Simulation summary

Formula; Symmetry; System; Functional; Remark; Result; experiment
In3 Pd4; R3̄, No. 148; -; BEEF-vdW; -; heat of formation -0.49 eV/atom; -
Bi2 Fe1 O6 Sr1; R3, No. 146; up-up-down spin configuration; hybrid DFT (HSE06); -; computed bandgap energy 0.85 eV; -
O8 S2 Tl1 V1; C2/m, No. 12; -; PET-OMat-S (machine-learned potential); without LO-TO splitting; highest phonon wavenumber at q = 0 (without LO–TO splitting) 1194 cm⁻¹; -
O5 Pd2 Y2; P4₂/m, No. 84; -; PET-OMat-S (machine-learned potential); -; lowest ω_opt(Γ) (< 0 if imaginary) 98.83 cm⁻¹; -
Pb2HgS2I2; C2/m; -; DFT-LDA; -; lowest ω_opt(Γ) (< 0 if imaginary) 25.50 cm⁻¹; -
Bi1 Cu2 O2 Se2 Y1; Cmm2, No. 35; Cmm2-ordered; SevenNet-0 (machine-learned potential); -; mean atomic volume 17.1 Å³ per atom; -
C10H10I4N2Zn; P21/c; -; r2SCAN+D3(BJ); doubtful; hole effective mass mh* harmonically averaged over directions 6.942 m₀; -
Xe; Fm3̄m, No. 225; -; r2SCAN+D3(BJ); -; mean atomic volume 61.2 Å³ per atom; -
Hf1 Li4 S4; I4̄2m, No. 121; -; WC; -; lowest ω_opt(Γ) (< 0 if imaginary) 112.8 cm⁻¹; -
Ba2Au3In4Ga; P-4m2; -; DFT (PBEsol); -; mean atomic volume 25.6 Å³ per atom; -
Si1 Ti3; Fm3̄m, No. 225; -; DFT (r2SCAN); -; "electronic density of states near the Fermi level (within about 0.2 eV) 0.518 states/eV per atom; Fermi velocity averaged over the Fermi surface 2.904 10⁵ m/s; spin polarization around the Fermi energy -25.20 %; highest spin moment of any atom 1.297 μB"; -
Ba1 Cu2 O2; I4₁/amd, No. 141; keeping the SrCu₂O₂ lattice; DFT (PBEsol); -; average electron effective mass 0.31 m₀; -
Co2 Cu3 Pt2; I4mm, No. 107; -; SOGGA; doubtful: it includes the strain energy of another functional's geometry; heat of formation 0.02 eV/atom; -
Gd1 N1 Sc2 Zn1; P4/mmm, No. 123; -; DFT (PBEsol); -; heat of formation -0.94 eV/atom; -
Br2 Ni1 O2 Sr2; I4/mmm, No. 139; FM spin arrangement; rev-vdW-DF2; -; "electronic density of states near the Fermi level (within about 0.4 eV) 0.431 states/eV per atom; spin polarization around the Fermi energy -46.60 %; highest spin moment of any atom 0.543 μB"; -
Y3HfO; Pm-3m; -; DFT-LDA; -; Poisson's ratio (Voigt–Reuss–Hill average) 0.282; -
Cu4ZnCdGe2S2Se6; Cm; at 4.5 GPa; DFT (PBEsol); -; mean atomic volume 20.1 Å³ per atom; -
Fe2 Mg1 Mn1 N1; P4/mmm, No. 123; -; hybrid DFT (HSE06); doubtful: it includes the strain energy of another functional's geometry; heat of formation 0.17 eV/atom; -
Br6 Mg1 Sr2; C2/m, No. 12; -; HSE06+BSE; -; RI at 589 nm (incl. excitons) 2.095; -
Ni2Si; Pnma; +1% uniaxial strain along [010]; DFT (r2SCAN); -; mean atomic volume 10.7 Å³ per atom; unstrained Ni2Si (Pnma): volume 10.92 Å³/atom (diffraction)
Magnéli phase Ti₉O₁₇; -; biaxially strained by -1% in the (010) plane; DFT (r2SCAN); -; "electronic density of states near the Fermi level (within about 0.4 eV) 0.495 states/eV per atom; E_strained − E_unstrained 2.394 meV/atom; average in-plane stress (tensile positive) -3.852 GPa"; -
MgTe; F-43m; at 3 GPa; WC; doubtful; average electron effective mass 0.17 m₀; -
Ag2 Ba1 Mg1 O8 Ta2; P3̄, No. 147; -; N12; -; "modulus of rigidity (Hill average) 28.59 GPa; Young's modulus (Voigt–Reuss–Hill average) 77.03 GPa; second-order elastic constant C11 136.5 GPa; second-order elastic constant C12 89.51 GPa; second-order elastic constant C13 50.24 GPa"; -
Pt2 Sn2 Y1; I4/mmm, No. 139; -; DFT (r2SCAN); -; mean atomic volume 22.3 Å³ per atom; -
Mo3 Ni5; Pmm2, No. 25; -; PET-OMat-S (machine-learned potential); -; K0 215 GPa; -
Ga1 Ni1 V6; Pm3̄, No. 200; keeping the Mo₆NiGa lattice; DFT (r2SCAN); -; "mean nearest-neighbour distance 2.464 Å; V-site bond length averaged over the 14 nearest neighbours 2.852 Å"; -
C18H12N6NiS4; P-1; at 2 GPa; r2SCAN+D3(BJ); -; "cell parameter a 7.054 Å; length of lattice vector b 8.603 Å; lattice constant c 8.993 Å; ρ_calc 1.820 g cm⁻³; mean nearest-neighbour distance 1.207 Å; minimum first-shell coordination distance d_min of C 1.077 Å"; -
Fe4 Ni1 Pt1; P6/mmm, No. 191; biaxially strained by -2% in the (0001) plane; DFT-LDA; -; "electronic density of states near the Fermi level (within about 0.2 eV) 1.336 states/eV per atom; spin polarization around the Fermi energy 30.12 %; highest spin moment of any atom 1.601 μB"; -
Ag2 Ge1 O4 Pb1; I222, No. 23; -; TPSS; -; "strong-absorption edge at α = 10 × 10⁴ cm⁻¹ 2.221 eV; spectral reflectance at 589 nm 24.27 %; n at 589 nm 2.890; optical constant k at λ = 589 nm 0.362; n at 193 nm 1.693; optical constant k at λ = 193 nm 1.060"; -
Ag1 O6 V2; P1̄, No. 2; -; PBEsol+U; doubtful: the gap is so narrow that the bands may be crossed or inverted; computed bandgap energy 0.14 eV; -
ordered Ga₀.₈Al₀.₂Sb; Cm, No. 8; biaxially strained by -0.8% in the (112̄0) plane; DFT (PBEsol); -; "E_strained − E_unstrained 1.379 meV/atom; average in-plane stress (tensile positive) -0.899 GPa"; -
C3 Cr2 Ta2; C2/m, No. 12; -; MACE-MPA-0 (machine-learned potential); -; lowest ω_opt(Γ) (< 0 if imaginary) 94.92 cm⁻¹; -